DFT results

With PBEsol, we obtain for yttrium oxyorthogermanate (Y2GeO5) (space group C2/c) a volume of 13.9 Å³ per atom. Experimentally, it has a volume of 14.09 Å³/atom (300 K, diffraction).
Calculations on CuAlBr4 (space group I-4) with PET-MAD-S 1.6 (machine-learned potential) yield a bulk modulus of 12 GPa.
Calculations on Mg3Hg2SeTe4 (space group R3m) with PBEsol yield an electron effective mass of 0.05 electron masses.
Calculations on Cu2CdSnSe3Te (space group Amm2) with PBEsol yield an energy relative to the Cm order of 5.840 meV/atom.